First-principles data

AgLiS in #63 ((010) plane strained biaxially by +1%) was studied in DFT-LDA, where its maximum distance from Li to its first-shell neighbors equals 2.406 Å and its relative change in the (010) interplanar spacing equals -0.729 %. Within DFT (PBE), alpha-gallium(III) phosphate is found to have an electron effective mass of 0.52 m0. Within rev-vdW-DF2, NaCa2LaTi4O12 in P-42m (+1.6% biaxial strain in the (100) plane) is found to have a hole effective mass m_h* harmonically averaged over directions of 1.890 m0. ZrTaW2Mo4 in R-3m was studied in DFT (PBEsol), where its cell volume per atom equals 16 Å³/atom. ordered WTaS₀.₅Te₃.₅ in #8 was studied in rev-vdW-DF2 (remark: doubtful), where its mean density of states in a window of roughly ±0.4 eV centred on E_F equals 0.510 states/eV per atom. Within r2SCAN meta-GGA, Ta₆C₅ in #12 (at the lattice parameters of W₆C₅) is found to have a mean density of states in a window of roughly ±0.4 eV centred on E_F of 0.276 states/eV per atom. Within DFT (PBE), caesium peroxide in #71 (at 2 GPa) (remark: without LO-TO splitting) is found to have a highest phonon wavenumber at q = 0 (without LO–TO splitting) of 806 cm⁻¹. In experiments on CsO (Immm) at ambient pressure, the highest zone-centre phonon is 742 cm⁻¹ (by Raman scattering). Within DFT (PBE), TiSiC2 in P63mc is found to have a formation energy from the elements of -0.1 eV atom⁻¹.